Computed values

Q: What does GGA-PBE give for Ti5PtBi2 [I4/mcm]?
A: The calculated band gap is 0.00 eV.

Task: estimate the HSE result for Cl1 O4 P1 Ti1 [P4/nmm, #129].
Answer: calculated band gap 4.25 eV

Task: estimate the r²SCAN result for SnAs2 [P-3m1].
Answer: calculated band gap 0.00 eV

Task: estimate the HSE result for N6 Re1 V1 Y2 [R3, #146].
Answer: calculated band gap 1.89 eV

Task: estimate the r2SCAN+U result for Ag3MnV2O8 [P-1].
Answer: calculated band gap 1.01 eV

Q: What does HSE give for Al1 H1 Si1 Sr1 [P3m1, #156]?
A: The calculated band gap is 1.14 eV.
Experiment gives it a band gap of 0.63 eV (powder, optical absorption).

Q: What does r²SCAN give for Nb1 O4 Rh1 [Cmm2, #35]?
A: The calculated band gap is 0.00 eV.

Q: What does HSE give for I7 Lu3 Se1 [P3m1, #156]?
A: The calculated band gap is 3.41 eV.

Task: estimate the HSE result for Bi1 Ga3 In1 Sb3 [R3m, #160].
Answer: calculated band gap 0.00 eV

Q: What does HSE give for Ge1 Mg1 P2 [Pmc2₁, #26]?
A: The calculated band gap is 1.13 eV.
Experimentally, Ge1 Mg1 P2 (sphalerite, F-43m) has a band gap of 2.0 eV.

Task: estimate the HSE result for H3 Na2 Pt1 [P4/mmm, #123].
Answer: calculated band gap 1.62 eV

Q: What does r2SCAN+U give for Fe3 Li5 O8 [F222, #22]?
A: The calculated band gap is 0.88 eV.

Task: estimate the HSE result for LiOH·2H₂O [P1, #1].
Answer: calculated band gap 6.85 eV

Q: What does r²SCAN give for SrPt3Au2 [P6/mmm]?
A: The calculated band gap is 0.00 eV.

Task: estimate the r²SCAN result for Na5AgAs2 [R-3m].
Answer: calculated band gap 0.81 eV

Q: What does r2SCAN+rVV10 give for CmWO₃N [Cc, #9]?
A: The calculated band gap is 2.88 eV.

Q: What does HSE give for Cs2 P2 Pt1 [Cmcm, #63]?
A: The calculated band gap is 1.66 eV.

Q: What does r²SCAN give for Co3 O5 Sr1 [Cmcm, #63]?
A: The calculated band gap is 0.94 eV.

Task: estimate the an optimally tuned hybrid result for β-Be(OH)₂.
Answer: calculated band gap 9.86 eV

Task: estimate the r2SCAN+U result for Co1 Cs1 Fe1 O4 [P222₁, #17].
Answer: calculated band gap 1.66 eV

Q: What does r²SCAN give for SrCm₂HfO₆ [P2₁/c, #14]?
A: The calculated band gap is 3.84 eV.

Q: What does HSEsol give for Ag3 Ba2 P3 Sr1 [P3m1, #156]?
A: The calculated band gap is 0.62 eV.

Q: What does HSE give for Hg2 Mo1 P2 S2 [P3m1, #156]?
A: The calculated band gap is 0.32 eV.

Task: estimate the r2SCAN+U result for F13 Ti3 Tl4 [P1, #1].
Answer: calculated band gap 1.89 eV